DFT results

PdNiAgIn2 (P3m1) by GGA-PBEsol -> average volume per atom 17.7 Å³/atom
Cu8Sn (I4/mmm) by GGA-PBEsol -> average volume per atom 12.4 Å³/atom
Zr2RhAu6 (C2/m) by PET-OMat-S (machine-learned potential) -> average volume per atom 18.2 Å³/atom
chromium disulfide (R3m) by rVV10 -> average volume per atom 16.7 Å³/atom
KAuSeS (I4/m) by HSE -> average volume per atom 27.1 Å³/atom
Cd5ZnO6 (C2/m) by r²SCAN -> average volume per atom 12.5 Å³/atom
α-PbO2-type germanium dioxide by r²SCAN -> average volume per atom 9.2 Å³/atom; vs expt.: GeO2 (P42/mnm): volume 9.20 Å³/atom (diffraction)
Nb3V3Pt2 (R32) by r²SCAN -> average volume per atom 15.5 Å³/atom
Pd8InGa2 (Immm) by r²SCAN -> average volume per atom 15.5 Å³/atom
Ru3Pd3Al2Ga4 (C2/m) by GGA-PBEsol -> average volume per atom 13.7 Å³/atom
La2RuAlO6 (R-3) by GGA-PBEsol -> average volume per atom 11.5 Å³/atom
SrZnInGa2 (C2) by PET-MAD-S 1.6 (machine-learned potential) -> average volume per atom 22.1 Å³/atom